Calculations on monoclinic Sc$_{2}$HfTiP$_{4}$ (P2/m, no. 10) with r²SCAN (remark: metallic, and in good metals electrons carry most of the heat) yield a K/G of 1.52, a v$_{l}$ of 6.65 km/s, a shear wave velocity of 3.93 km/s, a Debye-averaged speed of sound of 4.36 km/s, a T$_{D}$ of 498 K and a theoretical minimum κ$_{L}$ of 1.2 W/m·K.

With r²SCAN, we obtain for LaIr2O6 (P-31m) a K/G of 3.49, a v$_{l}$ of 4.99 km/s, a shear wave velocity of 2.27 km/s, a Debye-averaged speed of sound of 2.56 km/s, a T$_{D}$ of 319 K and a theoretical minimum κ$_{L}$ of 0.93 W/m·K.

Calculations on monoclinic La$_{3}$Fe$_{2}$Sn$_{4}$ (C2/m, no. 12) with r²SCAN (remark: metallic, and in good metals electrons carry most of the heat) yield a K/G of 2.05, a v$_{l}$ of 3.89 km/s, a shear wave velocity of 2.11 km/s, a Debye-averaged speed of sound of 2.36 km/s, a T$_{D}$ of 236 K and a theoretical minimum κ$_{L}$ of 0.51 W/m·K.

Calculations on hexagonal Ca$_{2}$Co$_{12}$P$_{7}$ (P$\bar{6}$, no. 174) with r²SCAN (remark: metallic, and in good metals electrons carry most of the heat) yield a K/G of 1.67, a v$_{l}$ of 7.00 km/s, a shear wave velocity of 4.04 km/s, a Debye-averaged speed of sound of 4.49 km/s, a T$_{D}$ of 587 K and a theoretical minimum κ$_{L}$ of 1.6 W/m·K.

With r2SCAN+rVV10, we obtain for monoclinic Tl$_{3}$InO$_{3}$ (P2$_{1}$/m, no. 11) a K/G of 1.87, a v$_{l}$ of 2.28 km/s, a shear wave velocity of 1.27 km/s, a Debye-averaged speed of sound of 1.42 km/s, a T$_{D}$ of 159 K and a theoretical minimum κ$_{L}$ of 0.38 W/m·K.

With r²SCAN, we obtain for TiNi9Ge2 (P4/mmm) (remark: metallic, and in good metals electrons carry most of the heat) a K/G of 2.27, a v$_{l}$ of 6.17 km/s, a shear wave velocity of 3.25 km/s, a Debye-averaged speed of sound of 3.63 km/s, a T$_{D}$ of 484 K and a theoretical minimum κ$_{L}$ of 1.4 W/m·K.

With r²SCAN, we obtain for orthorhombic MnNi$_{6}$Ga$_{5}$ (Cmmm, no. 65) (remark: metallic, and in good metals electrons carry most of the heat) a K/G of 3.47, a v$_{l}$ of 5.21 km/s, a shear wave velocity of 2.37 km/s, a Debye-averaged speed of sound of 2.68 km/s, a T$_{D}$ of 348 K and a theoretical minimum κ$_{L}$ of 1.1 W/m·K.

Calculations on AgCrTiS4 (P2/m) with r²SCAN yield a K/G of 2.98, a v$_{l}$ of 4.56 km/s, a shear wave velocity of 2.19 km/s, a Debye-averaged speed of sound of 2.47 km/s, a T$_{D}$ of 276 K and a theoretical minimum κ$_{L}$ of 0.70 W/m·K.

When SnO2 (P42/mnm) is measured, the mean speed of sound is 4.184 km/s (polycrystal, ultrasonic) and the Debye temperature is 570 K. When SnO2 (cassiterite, P42/mnm) is measured, the longitudinal speed of sound is 6.95 km/s (mean value for mineral). When SnO2 (rutile, P42/mnm) is measured, the transverse speed of sound is 3.75 km/s (polycrystal). Calculations on α-PbO2-type SnO2 (Pbcn) with r²SCAN yield a K/G of 2.19, a v$_{l}$ of 6.77 km/s, a shear wave velocity of 3.61 km/s, a Debye-averaged speed of sound of 4.03 km/s, a T$_{D}$ of 526 K and a theoretical minimum κ$_{L}$ of 1.5 W/m·K.

Calculations on monoclinic Ni$_{7}$Sn$_{3}$ (C2/m, no. 12) with r²SCAN (remark: metallic, and in good metals electrons carry most of the heat) yield a K/G of 2.84, a v$_{l}$ of 5.10 km/s, a shear wave velocity of 2.50 km/s, a Debye-averaged speed of sound of 2.80 km/s, a T$_{D}$ of 353 K and a theoretical minimum κ$_{L}$ of 1.0 W/m·K.

With r²SCAN, we obtain for orthorhombic SrCaSi$_{2}$ (Pmc2$_{1}$, no. 26) (remark: metallic, and in good metals electrons carry most of the heat) a K/G of 1.37, a v$_{l}$ of 5.82 km/s, a shear wave velocity of 3.54 km/s, a Debye-averaged speed of sound of 3.91 km/s, a T$_{D}$ of 395 K and a theoretical minimum κ$_{L}$ of 0.82 W/m·K.

Calculations on wurtzite-stannite Cu$_{2}$HgGeS$_{4}$ with r²SCAN yield a K/G of 2.58, a v$_{l}$ of 4.56 km/s, a shear wave velocity of 2.31 km/s, a Debye-averaged speed of sound of 2.58 km/s, a T$_{D}$ of 284 K and a theoretical minimum κ$_{L}$ of 0.69 W/m·K.

Calculations on Ca2CuSi (P21/m) with r²SCAN (remark: metallic, and in good metals electrons carry most of the heat) yield a K/G of 1.59, a v$_{l}$ of 5.15 km/s, a shear wave velocity of 3.01 km/s, a Debye-averaged speed of sound of 3.34 km/s, a T$_{D}$ of 344 K and a theoretical minimum κ$_{L}$ of 0.74 W/m·K.

With r²SCAN, we obtain for orthorhombic YHf$_{2}$P$_{3}$ (Immm, no. 71) (remark: metallic, and in good metals electrons carry most of the heat) a K/G of 1.61, a v$_{l}$ of 5.52 km/s, a shear wave velocity of 3.21 km/s, a Debye-averaged speed of sound of 3.56 km/s, a T$_{D}$ of 396 K and a theoretical minimum κ$_{L}$ of 0.93 W/m·K.

Calculations on AgTe3 (Im-3m) with r2SCAN+rVV10 (remark: metallic, and in good metals electrons carry most of the heat) yield a K/G of 2.54, a v$_{l}$ of 3.54 km/s, a shear wave velocity of 1.80 km/s, a Debye-averaged speed of sound of 2.02 km/s, a T$_{D}$ of 198 K and a theoretical minimum κ$_{L}$ of 0.43 W/m·K.

Calculations on SrZrV2O8 (C2/m) with r²SCAN yield a K/G of 1.79, a v$_{l}$ of 5.19 km/s, a shear wave velocity of 2.94 km/s, a Debye-averaged speed of sound of 3.27 km/s, a T$_{D}$ of 391 K and a theoretical minimum κ$_{L}$ of 0.99 W/m·K.